Computed values

tetragonal CaMg$_2$Ag$_3$ in P4/mmm; rMS-RPBEl; E$_{form}$ -0.3 eV per atom
monoclinic CsRbH$_2$S$_2$ in Pm, +0.75% (100) biaxial strain; PET-OMat-S (machine-learned potential); minimum optical phonon frequency ω$_{min}$ at the Γ point (imaginary modes negative) 36.93 cm^-1
trigonal Y$_3$Zn$_2$Ga in P$\bar{3}$m1; AM05 (remark: doubtful: it includes the strain energy of another functional's geometry); E$_{form}$ -0.4 eV per atom
hexagonal PtTe in P6$_3$/mmc; HISS (remark: without LO-TO splitting); ω$_{max}$(Γ) 155 cm^-1 [observed: PtTe (R-3m): highest zone-centre phonon = 185.1 cm⁻¹ (film, Raman)]
monoclinic Ti$_2$HgCl$_4$ in C2/m, pressurized to 0.5 GPa; DFT-LDA; minimum optical phonon frequency ω$_{min}$ at the Γ point (imaginary modes negative) 19.83 cm^-1
hexagonal RuNiP in P$\bar{6}$2m; HSE06 hybrid DFT; D(E) averaged from about 0.2 eV below to about 0.2 eV above E$_F$ 0.561 states/eV per atom
MgCu2SiSe4 in Pmn21; DFT (PBEsol); mean atomic volume 22 Å³ per atom [observed: volume = 21.98 Å³/atom (293 K, diffraction)]
tetragonal MgBeZn$_2$O$_4$ in I$\bar{4}$2m; DFT (PBEsol); stiffness matrix element C13 133.5 GPa; stiffness matrix element C33 180.6 GPa; stiffness matrix element C44 91.50 GPa; Hill-averaged Poisson ratio 0.332; longitudinal sound velocity v$_l$ (polycrystalline) 7.082 km s⁻¹; S-wave velocity of the polycrystalline material 3.553 km s⁻¹